Calculated properties

r2SCAN+rVV10 gives orthorhombic RbNiH [Cmcm, No. 63] a net magnetic moment of 0.0 μB per atom.
rVV10 gives monoclinic Sn2Cd3S2Te3 [C2/m, No. 12] (using the Sn2Ge3S2Te3 cell parameters) a density of states within about 0.2 eV of the Fermi level of 0.141 states/eV per atom.
GAM predicts that tetragonal BaLaPd2 [P4/mmm, No. 123] (remark: without LO-TO splitting) has a highest zone-center phonon frequency of 121 cm⁻¹.
r2SCAN meta-GGA predicts that tetragonal Y4ZnGa3 [P4/mmm, No. 123] has a resistivity from phonons at 300 K (in the basal plane) of 30.70 μΩ cm, a resistivity from phonons at 300 K (along c) of 28.59 μΩ cm, an electron-phonon coupling constant λ of 0.273 and an electrons' mean free path at 300 K of 8.156 nm.
HISS predicts that hexagonal MoAs [P63/mmc, No. 194] (remark: without LO-TO splitting) has a highest zone-center phonon frequency of 340 cm⁻¹.
HSE06 hybrid DFT predicts that tetragonal SrTa2O6 [P4/mmm, No. 123] has a lattice constant a of 3.927 Å, a lattice constant c of 7.955 Å, a density of 7.385 g/cm³ and a mean distance to the nearest neighbour of 2.043 Å.
DFT (PBEsol) gives sphalerite (ZnS) (+2.25% [110]/[001] shear strain) a static dielectric constant of 9. Experiment gives unstrained ZnS (sphalerite, F-43m) a static permittivity of 8.3 (mineral).
MACE-MPA-0 (machine-learned potential) predicts that orthorhombic Zr3TiN4O2 [Amm2, No. 38] has a bulk modulus of 131 GPa.
r2SCAN+rVV10 predicts that tetragonal Cu2HgTiS4 [I-42m, No. 121] has a volume of 20 Å³ per atom.
DFT (PBEsol) gives triclinic SrZrPbO5 [P-1, No. 2] a volume of 15 Å³ per atom.
r2SCAN meta-GGA predicts that zinc-blende ZnSe (+3.6% [110]/[001] shear strain) has an energy relative to the unstrained cell of 3.819 meV/atom and a shear stress of 1.512 GPa.
GW (G₀W₀@PBEsol) gives tetragonal GaAl2As2Sb [I-4m2, No. 119] a theoretical smallest direct gap of 1.735 eV.
DFT-LDA gives tetragonal VB [I41/amd, No. 141] a volume of 9 Å³ per atom. Experiment gives VB (Cmcm) a volume of 9.43 Å³/atom (diffraction).
DFT (PBEsol) gives orthorhombic V5Sn [Cmmm, No. 65] an elastic Debye temperature of 439.8 K.
HISS predicts that tetragonal VSb2 [I4/mcm, No. 140] has a volume of 19 Å³ per atom. In the lab, it shows a volume of 20.18 Å³/atom (293 K, diffraction).
MS2 predicts that monoclinic Zn3HgSSeTe2 [Cm, No. 8] (remark: doubtful: it includes the strain energy of another functional's geometry) has a formation energy of -0.4 eV per atom.
HSE06 hybrid DFT gives orthorhombic Mg2Cd2ZnSe5 [Imm2, No. 44] (remark: without LO-TO splitting) a highest zone-center phonon frequency of 297 cm⁻¹.
PBEsol+DMFT gives monoclinic TiAl2 [P21/m, No. 11] (using the NiAl2 cell parameters) a largest lasting moment of a d shell in the paramagnet of 0.193 μB, a largest instantaneous moment of a d shell of 1.678 μB and a mass enhancement of the quasiparticles of 1.138.
SOGGA gives Na2CdSe2 [P3m1] a volume of 24 Å³ per atom.
HSE03 predicts that L12 ZrRh3 [Pm-3m] (+3.6% biaxial strain in the (111) plane) has a volume of 16 Å³ per atom. Measurements on unstrained ZrRh3 (Pm-3m) find a volume of 14.68 Å³/atom (diffraction).
DFT (PBEsol) gives CsCl-type VRu a volume of 13 Å³ per atom. As measured, it has a volume of 13.37 Å³/atom (diffraction).
r2SCAN meta-GGA gives rhombohedral Y2B [R-3m, No. 166] a density of states within about 0.2 eV of the Fermi level of 1.511 states/eV per atom and a mean Fermi velocity of 1.785 10⁵ m/s.
PET-MAD-S 1.6 (machine-learned potential) gives monoclinic Cs3In2I5 [C2/m, No. 12] a shear modulus (Hill average) of 4.35 GPa, a Young's modulus (Hill average) of 11.38 GPa, a Poisson's ratio (Hill average) of 0.310, a longitudinal speed of sound in a polycrystal of 1.956 km/s, a transverse speed of sound in a polycrystal of 1.027 km/s and an elastic Debye temperature of 92.26 K.
HSE06 hybrid DFT gives orthorhombic Cd2Hg2SeTe3 [Pmm2, No. 25] a theoretical band gap of 0.6 eV.